[r2SCAN+rVV10] SiSeS [P21/c]: crystallographic density D_x = 3.08 g/cm^3, decomposition energy (negative if stable) = 6 meV atom⁻¹, cohesive energy E_c = 4.14 eV atom⁻¹ [observed: SiSeS (phase not stated): density = 2.67 g/cm³ (orthorhombic, shock-synthesised, X-ray density)]
[GW (G₀W₀@r2SCAN)] Sb2S3O10 [C2/c], start: r²SCAN: calculated band-gap energy = 6.40 eV
[r2SCAN meta-GGA] actinium plutonium oxide Ac2PuO6 [Pnnm] (remark: the magnetic order is undecided): magnetic moment per atom = 0.22 μB/atom
[HSE06 hybrid DFT] digallium pentatelluride (Ga2Te5) [I4/m]: calculated lowest direct bandgap = 1.55 eV, calculated E_g (with SOC) = 1.44 eV [observed: Ga2Te5 (I4/m): smallest direct gap = 1.36 eV (film, optical absorption corrected for scattering)]
[G₀W₀@HSE06 with spin-orbit coupling] RuSbS [P2_1/c]: signed inversion gap at the G0W0 level (negative when bands are inverted) = 1.74 eV, classification margin from one-shot GW = 1.74 eV
[HSE06 hybrid DFT] rhombohedral perovskite AlBiO3: calculated band-gap energy = 4.14 eV
[r2SCAN meta-GGA] Sr2Sn intermetallic [Pnma], (001) surface: E_vac − E_VBM = 2.58 eV
[PBEsol+DMFT at 600 K with a fixed double counting] TiMnFe4 intermetallic [F-43m]: magnetic-ion character at the poorer band edge in DMFT, set to 0 if gapless or if a wide band determines the gap = 0.00 %, mean persistent Mn moment (DMFT) = 3.55 Bohr magnetons
[r2SCAN meta-GGA] tungsten manganese boride WMn2B4 [Immm]: magnetic moment per atom = 0.60 μB/atom
[r2SCAN meta-GGA] AlBaGe5O2N7 [P1]: K_0 = 113 GPa
[r2SCAN+rVV10] Rb3Hg4Bi2 intermetallic [C2/m]: shear modulus = 12 GPa, modulus of elasticity in tension = 30 GPa
[r2SCAN meta-GGA] rubidium potassium magnesium hydride Rb2KMg3H9 [R-3m]: shear modulus = 20 GPa, modulus of elasticity in tension = 49 GPa
[r2SCAN meta-GGA] Mg2Sc3CrS8 [R-3m]: crystallographic density D_x = 2.79 g/cm^3, decomposition energy (negative if stable) = 21 meV atom⁻¹, cohesive energy E_c = 4.88 eV atom⁻¹
[r2SCAN meta-GGA] TiCr2Ni9 intermetallic [I4/mmm]: site magnetic moment (max.) = 2.41 Bohr magnetons, saturation magnetisation μ_0M_s = 0.04 T, magnitude of the spin polarisation P at the Fermi energy = 11 %, lowest energy among non-FM spin configurations, referenced to FM = -49 meV per magnetic atom
[HSE06 hybrid DFT] arsenic (As) [I-43m]: calculated lowest direct bandgap = 2.80 eV [observed: As (black arsenic, Cmce): band gap = 0.3 eV (direct, bulk)]
[r2SCAN meta-GGA] Nd2PdAu2 intermetallic [C2/m], (100) surface: work function = 3.49 eV